When InAl4P4N [Imm2] is calculated with GFN1-xTB (tight binding), the V/N is 20.5 Å^3/atom.
When BaAg2TlSe4 [No. 121] is calculated with r²SCAN+SOC, the V/N is 27.7 Å^3/atom.
We ran DFT-HSE06 on La4FeCuCo2Ge8 [No. 8] and found that its V/N is 19.3 Å^3/atom.
When corundum-type Mg4Ta2O9 is calculated with DFT-HSE06, the V/N is 10.8 Å^3/atom. Experimentally, it has a volume of 10.82 Å³/atom (diffraction).
We ran SevenNet-0 (machine-learned potential) on In2Ga3P4As [No. 8] (under 4 GPa) and found that its V/N is 22.1 Å^3/atom.
We ran DFT-PBEsol on Ca2Ag2MnNi7 [Pm] and found that its V/N is 13.8 Å^3/atom.
We ran DFT-r2SCAN on CdMg7S6Se2 [P3m1] (+3% biaxial strain in the (0001) plane) and found that its V/N is 24.7 Å^3/atom.
We ran DFT-PBEsol on ZrPb [No. 141] and found that its V/N is 23.1 Å^3/atom.
When CoCuIn [No. 107] (under 12 GPa) is calculated with BEEF-vdW, the V/N is 13.5 Å^3/atom.
When InAl3As3P [No. 38] is calculated with PET-OMAD-S (machine-learned potential), the V/N is 23.5 Å^3/atom.
When In3GaPAs3 [No. 156] (under biaxial strain of +1.5% in the (0001) plane) is calculated with DFT-PBEsol, the V/N is 26.7 Å^3/atom.
We ran DFT-PBEsol on Sn [No. 63] (under biaxial strain of +3% in the (001) plane) and found that its V/N is 39.1 Å^3/atom. In experiments on unstrained Sn (I41/amd), the volume is 27.05 Å³/atom (diffraction).
We ran MACE-MPA-0 (machine-learned potential) on Ag2MnSiSSe3 [No. 8] and found that its V/N is 24.6 Å^3/atom.
We ran DFT-PBEsol on AgCu [No. 166] and found that its V/N is 14.3 Å^3/atom.
We ran r²SCAN+D3(BJ) on Ge2S3H2 [R-3] (+1.5% biaxial strain in the (0001) plane) and found that its V/N is 20.6 Å^3/atom.
When MnFe4 [No. 12] (under biaxial strain of +3.6% in the (001) plane) is calculated with MACE-MPA-0 (machine-learned potential), the V/N is 12.2 Å^3/atom.
When NbPd2 [No. 71] (under 12 GPa) is calculated with SevenNet-l3i5 (machine-learned potential), the V/N is 15.2 Å^3/atom.
We ran HSE06+D3 on BiAsSe2Te [R-3m] and found that its V/N is 27.4 Å^3/atom.
When SnGeS4 [No. 112] is calculated with DFT-PBEsol, the V/N is 24.7 Å^3/atom.
When Ba2PbSi2O7 [No. 139] (under 10 GPa) is calculated with PET-OMAD-S (machine-learned potential), the V/N is 11.5 Å^3/atom.
When Ga2Al3N5 [No. 139] is calculated with DFT-PBEsol, the V/N is 8.8 Å^3/atom.
We ran DFT-HSE06 on WAu3 [Pmmn] and found that its V/N is 16.8 Å^3/atom.
We ran DFT-r2SCAN on chalcopyrite ZnSnP2 [I-42d] (+2% biaxial strain in the (110) plane) and found that its V/N is 23.2 Å^3/atom.
We ran DFT (LDA) on GeSnSTe [No. 123] (under 2 GPa) and found that its V/N is 24.2 Å^3/atom.
When Ni5AlSe2 [No. 139] (under biaxial strain of +1.5% in the (001) plane) is calculated with r²SCAN+D3(BJ), the V/N is 14.4 Å^3/atom.
When TlCrO2Cl2 [No. 25] (opposite spins on successive (010) layers) is calculated with rVV10, the V/N is 18.6 Å^3/atom.
We ran rVV10 on Xe [No. 194] (under 4 GPa) and found that its V/N is 41.3 Å^3/atom.
When TiC [P-6m2] is calculated with PET-MAD-S 1.6 (machine-learned potential), the V/N is 10.7 Å^3/atom. In the lab, TiC (Fm-3m) shows a volume of 10.13 Å³/atom (diffraction).
We ran DFT-PBEsol on Bi2Se3 [No. 159] (under biaxial strain of +1% in the (10-10) plane) and found that its V/N is 29.0 Å^3/atom. Experimentally, unstrained Bi2Se3 (R-3m) has a volume of 28.38 Å³/atom (diffraction).
When TiNi6As [P4/mmm] is calculated with MACE-MPA-0 (machine-learned potential), the V/N is 11.7 Å^3/atom.
We ran DFT-r2SCAN on PdAuSb2 [No. 164] and found that its V/N is 22.2 Å^3/atom.
We ran DFT-PBEsol on LaCu3Sb2 [P-3m1] and found that its V/N is 19.6 Å^3/atom.